Calculated properties

formula; symmetry; system; functional; calculated bandgap energy [eV]; measured
MnFePd3Ni3; Pmmm, no. 47; at 1.5 GPa; BLYP; 0.0; -
LaGe (lanthanum monogermanide); Pnma, no. 62; -; r2SCAN; 0.0; band gap 0 eV (a metal, no gap)
WS2 (tungsten(IV) sulfide); P63/mmc, no. 194; +3% uniaxial strain along [11-20]; PBE0; 2.1; WS2 (layered van der Waals crystal, P63/mmc): band gap 1.4 eV (300 K, ionic liquid-gated ambipolar transistor transfer curves)
Mo4SSe7; P3m1; -1.2% biaxial strain in the (0001) plane; HSE06@PBE; 1.1; -
TiSSe; P63mc; -; rSCAN; 0.0; -
Sc2InN3; P-3m1; -; LDA; 0.9; -
SbVSe4; P-6m2, no. 187; on the lattice of SbVS4; PBE+D3(BJ); 0.0; -
Hf2Ti3N5; C2/m, no. 12; -0.8% biaxial strain in the (001) plane; PBEsol; 0.0; -
NbSiC2; P3m1; -2.4% biaxial strain in the (0001) plane; PBEsol; 0.0; -
WMoS2Se2; -; sheet; GFN1-xTB (tight binding); 1.7; -
Co3Pt2Cu3; P-4m2; +2.25% uniaxial strain along [001], other dimensions held; PBEsol; 0.0; -
YCu2GaO4; P-3m1; on the lattice of ScCu2GaO4; GW (G0W0@PBE); 2.4; -
Ti4CN3; Cmmm, no. 65; -; PW91; 0.0; -
SnGeC14; P-4m2, no. 115; at 8 GPa; PBE; 1.7; -
La2FeAlO6; Fm-3m, no. 225; at 5 GPa; r2SCAN; 1.4; -
Rb2AgInCl6 double perovskite; -; on the lattice of Cs2AgInCl6; HSE06@PBE; 2.3; -